Calculated properties

Ru2Rh (space group P-6m2) by DFT-LDA => density of states within about 0.2 eV of the Fermi level 0.953 states/eV per atom
MgYAu2 (space group Fm-3m) by LAK => density of states within about 0.2 eV of the Fermi level 0.498 states/eV per atom, mean Fermi velocity 7.842 10⁵ m/s
NaCa2PO (space group P4/mmm) by hybrid DFT (HSE06) => formation energy -1.68 eV/atom
wurtzite SiGe (space group P63mc), [11-20]–[0001] shear strain: +2.4% by MN15-L => calculated band gap 0.76 eV; vs measured: Si0.5Ge0.5 (alloy, amorphous): optical gap = 1.45 eV (film, hydrogenated a-Si,Ge:H, about 50 at.% Ge, glow discharge, Tauc plot)
YAlSi (space group P-6m2) by HISS => density of states within about 0.2 eV of the Fermi level 0.142 states/eV per atom
Zr2VSe3Te3 (space group P3m1) by rVV10 => net magnetic moment 0.13 μB/atom
Ba2InPO6 (space group Fm-3m), +2.25% biaxial strain in the (001) plane, other dimensions held by PET-OMat-S (machine-learned potential) => energy relative to the unstrained cell 11.85 meV/atom, mean in-plane stress, positive in tension 5.852 GPa
2H-WS2 (space group P63/mmc), at p = 6 GPa by r²SCAN+rVV10 => volume 16.6 Å³/atom; vs measured: WS2 (P63/mmc) at ambient pressure: volume = 17.68 Å³/atom (diffraction)
YAuSTe (space group R-3m), fixed LaAuSTe cell by r²SCAN+D3(BJ) => density of states within about 0.2 eV of the Fermi level 0.021 states/eV per atom
InGaZnO4 (space group R3m), under uniaxial strain of -4.5% in the [11-20] direction by DFT (r2SCAN) => lattice constant a 3.322 Å, lattice constant c 26.06 Å, density 6.496 g/cm³, mean distance to the nearest neighbour 1.971 Å, shortest distance from O to its first shell of neighbours 1.882 Å, longest distance from O to its first shell of neighbours 2.214 Å; vs measured: InGaZnO4 (amorphous): density = 5.9 g/cm³ (film, X-ray reflectivity)
CaClI (space group C2/m), at p = 1.5 GPa by EV93 => calculated smallest direct gap 4.497 eV
KCN (space group Pmmn), [001]–[100] shear strain: +6.75% by DFT (PBEsol) => calculated smallest direct gap 5.216 eV
Ga3BP4 (space group R3m) by GFN1-xTB (tight binding) => lowest optical phonon at the zone centre (negative if imaginary) 59.88 cm⁻¹
AlGe (space group Cm) by hybrid DFT (HSE06) => volume 20.9 Å³/atom
BaPt2Cu3 (space group P6/mmm) by DFT (r2SCAN) => volume 17.9 Å³/atom
K2CdSnBi2 (space group P3m1) by PBEsol+D3(BJ) => volume 36.7 Å³/atom